formula & symmetry & system & experiment & method & remark & result \\
\hline
NaBTeO5 & P-1, triclinic & - & - & r²SCAN & - & theoretical band gap 2.78 eV \\
dysprosium silver selenide (DyAgSe2) & P212121, orthorhombic & - & - & HSE06 & 4f levels left out & theoretical band gap 1.99 eV \\
ordered Sr0.5Ca1.5N3 & C2/m, monoclinic & - & - & r²SCAN & - & formation energy -0.67 eV per atom \\
potassium iron oxide (KFeO3) & P4mm, tetragonal & - & - & r²SCAN & - & largest atomic moment 2.07 μB; magnetisation 0.57 T; size of the spin polarisation at Fermi level 17 %; lead of parallel spins over the best other order 4 meV per magnetic atom \\
CoIr5 & P4/nmm & - & - & r²SCAN & - & theoretical band gap 0.00 eV \\
half-Heusler MgCuSb & - & - & - & r²SCAN & - & magnetic moment 0.00 μB per atom \\
magnesium cadmium antimonide (Mg2CdSb2) & P3m1, trigonal & - & - & HSE06 & - & theoretical band gap 0.13 eV \\
Cs2Fe2O3Se & P-6m2, hexagonal & - & - & r²SCAN & - & formation energy -1.58 eV per atom \\
Cu(OH)Cl & P21/c, monoclinic & - & - & HSE06 & - & theoretical least direct gap 3.31 eV \\
manganese tellurite (MnTeO3) & Cc, monoclinic & - & - & r2SCAN+U & - & density 4.90 g/cm³; energy above competing phases 80 meV/atom \\
InAlP2 & I-42d & - & - & r2SCAN with spin-orbit coupling & - & split-off energy of the valence edge in r2SCAN 0.078 eV; spin splitting at the valence edge in r2SCAN 0.000 meV; Rashba coefficient of the valence edge in r2SCAN 0.02 eV Å; spin splitting at the conduction edge in r2SCAN 1 meV; Rashba coefficient of the conduction edge in r2SCAN 0.11 eV Å \\
strontium nickel silicide (Sr2NiSi) & P63/mmc, hexagonal & - & - & r²SCAN & - & formation energy -0.38 eV per atom \\
potassium magnesium arsenide (K4MgAs2) & P-4m2, tetragonal & - & - & GGA-PBE & - & volume 31.2 Å³ per atom \\
YTi2Si2C & P4/mmm, tetragonal & - & - & r²SCAN & - & volume 16.1 Å³ per atom \\
Be3Ga2B2S9 & P1 & - & - & r²SCAN & - & density 2.99 g/cm³; energy above competing phases 36 meV/atom; cohesive energy 4.34 eV/atom \\
lanthanum yttrium nickel oxide (LaYNi2O6) & R3, rhombohedral & double counting: following, kelvin: 600 & - & PBEsol+DMFT at 600 K & - & magnetic ions' share of the states at the poorer edge of that gap 14 % \\
calcium molybdenum fluoride (CaMoF5) & C2/c, monoclinic & - & - & GGA-PBE & - & density 3.37 g/cm³; energy above competing phases 65 meV/atom; cohesive energy 4.94 eV/atom \\
yttrium orthoferrite (YFeO3) & R3c, rhombohedral & - & YFeO3 (Pnma): volume 11.19 Å³/atom (diffraction) & r²SCAN & - & volume 11.6 Å³ per atom \\
LaPtZn & Pnma & - & - & r²SCAN & - & volume 21.4 Å³ per atom \\
TiCo2Zn & Fm-3m & - & - & GGA-PBE & - & shear modulus 93 GPa; Young's modulus 238 GPa \\
thallium copper sulfide (TlCuS) & Pnma, orthorhombic & - & - & r2SCAN+rVV10 & - & magnetic moment 0.00 μB per atom \\
Rb2Sn(BO3)2 & R-3m, rhombohedral & - & - & r²SCAN & - & shear modulus 37 GPa; Young's modulus 95 GPa \\
potassium strontium ruthenium oxide (KSrRuO4) & P4/nmm, tetragonal & - & - & r2SCAN+rVV10 & - & volume 13.9 Å³ per atom \\
strontium lead manganese oxide (Sr3Pb2Mn5O15) & R-3m, rhombohedral & - & - & r2SCAN+U & - & volume 11.7 Å³ per atom \\